First-principles data

According to B3LYP, RhSb3 (Im-3) has an orientation-averaged shear modulus G of 56.4 GPa, an orientation-averaged Young's modulus of 139 GPa, an isotropic transverse contraction ratio of 0.230, a C11 of 172 GPa, a C12 of 42.0 GPa and a C13 of 42.0 GPa.
According to r2SCANh, Ba2YCu4O8 (Y124) has a unit cell dimension a of 3.838 Å, a cell length b of 27.192 Å and a c-axis lattice parameter of 3.860 Å. As measured, it has a = 3.842, c = 27.235 Å (orthorhombic Y124, Ammm, ceramic, Ammm setting, X-ray diffraction, on the paper's own axes).